Simulation summary

vdW-DF2 gives the Hf4CN (110) surface (space group I41md) (t_film = 8.0 Å) (remark: doubtful: it includes the strain energy of another functional's geometry) a surface energy per unit area of 1.96 J m-2. r²SCAN predicts that the AgCu2Sn4 (10-11) surface (space group R-3m) (t_film = 3.7 Å) has a surface energy per unit area of 0.53 J m-2. PBEsol gives a Na-on-Ca substitution (site 1 of 2) in Ca2Al3Si4 (space group P21) (on 1 of 8 sublattice sites) a DOS within ~0.4 eV of EF of 0.352 states/eV per atom. PBEsol predicts that Fe5Ni6Ge (space group Immm) has a bulk modulus B0 of 209 GPa. HSE06 predicts that a Ga-on-Si substitution (8-fold site) in V3Ni4Si4 (space group Immm) (on 1 of 12 sublattice sites) (remark: doubtful: it includes the strain energy of another functional's geometry) has a substitution energy of -1.31 eV. PBEsol predicts that a neutral Pd monovacancy (next to 4 Cu, 6 Pd and 4 Zn) in Pd3CuZn2 (space group P4/mmm) (24-atom supercell) has a DOS within ~0.4 eV of EF of 0.299 states/eV per atom. PBEsol gives the MoCo3 (001) surface (space group Pmmn) (t_film = 8.8 Å) a surface energy per unit area of 3.15 J m-2. BLYP predicts that TiVWMn (space group F-43m) has a computed VBM–CBM gap of 0.00 eV. PBEsol predicts that a film, in (100) orientation, of LaZnGa3 (~9 Å thick) (remark: doubtful) has a DOS within ~0.2 eV of EF of 0.434 states/eV per atom. HISS predicts that the Sn3As2S6 (10-11) surface (space group P-3) (t_film = 8.8 Å) (remark: doubtful: it includes the strain energy of another functional's geometry) has a surface energy per unit area of 0.02 J m-2. HSE06 gives Pt4NiCu4 (space group I4/mmm) a computed VBM–CBM gap of 0.00 eV. HSE06 predicts that Y2Pd3Pt3Si (space group P1) has a computed VBM–CBM gap of 0.00 eV. PBEsol predicts that a Sn-on-Cd substitution in chalcopyrite CdGeAs2 (space group I-42d) (on 1 of 8 sublattice sites) (remark: doubtful) has a substitution energy of 0.96 eV. PBEsol gives Hf4ZnAlN2 (space group P-6m2) a wavenumber of the lowest-lying optical phonon at the Brillouin zone centre (negative if imaginary) of 54.24 cm-1. HSE06@PBE gives the tetragonal TlS (101) surface (space group I4/mcm) (t_film = 10.2 Å) an electron affinity of 3.44 eV. HSE06@PBE gives antifluorite Li2S (space group Fm-3m) a computed direct gap Eg,dir of 5.322 eV. HSE06 gives a film, in (100) orientation, of LuAu3 (thickness of about 7 Å, with substitution of the outermost Au by Pd) a DOS within ~0.2 eV of EF of 0.276 states/eV per atom. PET-OMAD-S (machine-learned potential) predicts that La2Zn2In (space group P4/mbm) has a bulk modulus B0 of 58 GPa. G0W0+BSE gives LiCu2TaSe2S2 (space group P2) a lowest direct exciton binding energy of 0.678 eV. PBEsol predicts that SrLiAgAlSe4 (space group C2) has a volume of 23.6 Å³ per atom. HSE06 gives a Mo-on-vanadium substitution in B-V2O5 (space group C2/c) (on 1 of 12 sublattice sites) (remark: doubtful: it includes the strain energy of another functional's geometry) a substitution energy of 1.08 eV. HSE06 gives the BeSnSb2 (110) surface (space group I-42d) (t_film = 19.2 Å) an electron affinity of 4.38 eV. PBEsol predicts that ZrTi2Pt4Si4 (space group Imm2) has a DOS within ~0.4 eV of EF of 0.472 states/eV per atom, a Voigt–Reuss–Hill shear modulus of 84.75 GPa, a VRH-averaged elastic modulus E of 222.8 GPa, a maximum phonon frequency at Γ (simulation cell) of 488.6 cm-1, an energy relative to the composition-weighted average of Zr3Pt4Si4 and Ti3Pt4Si4 in their Immm forms of 28.75 meV per atom and a ν (Hill average) of 0.315. HSE06 predicts that Ni6Cu3Sn2Sb (space group P-3m1) (remark: doubtful: it includes the strain energy of another functional's geometry) has a formation energy per atom of -0.18 eV/atom. CHGNet 0.3.0 (machine-learned potential) gives the η-AuSn4 (010) surface (space group Ccce) (t_film = 5.9 Å) a surface energy per unit area of 0.18 J m-2. LDA predicts that the Mn3Co (0001) surface (space group P63/mmc) (t_film = 5.8 Å) (remark: doubtful) has a DOS within ~0.2 eV of EF of 1.641 states/eV per atom, a spin polarisation in the vicinity of the Fermi level of -6.96 % and a largest atomic spin magnetic moment of 2.302 μB. HISS predicts that a Te-on-Se substitution (next to 6 Pb) in MgPb2Se3 (space group P-3m1) (on 1 of 12 sublattice sites) has a computed maximum gap around the Fermi energy of 0.935 eV and a computed energy of the lowest unoccupied state relative to the highest occupied state of 0.935 eV. r2SCAN+rVV10 predicts that a neutral Te vacancy in CoGeTe (space group Pbca) (24-atom cell, from the pure elements) has a formation energy of 3.19 eV. LDA predicts that the TiVAl2 (110) surface (space group P4/mmm) (t_film = 5.8 Å) has a DOS within ~0.2 eV of EF of 0.808 states/eV per atom, a spin polarisation in the vicinity of the Fermi level of -23.83 % and a largest atomic spin magnetic moment of 1.080 μB. HSE06 predicts that the LaInO (100) surface (space group P4/nmm) (t_film = 8.1 Å) has a computed VBM–CBM gap of 0.00 eV. r²SCAN predicts that a Nb-on-W substitution (site 1 of 2) in W2TiMoTe8 (space group P3m1) (on 1 of 6 sublattice sites) has a DOS within ~0.4 eV of EF of 0.323 states/eV per atom. PBEsol predicts that Pd2B (space group Pnnm) has a volume of 12.4 Å³ per atom. When it is measured, the volume is 12.47 Å³/atom (diffraction).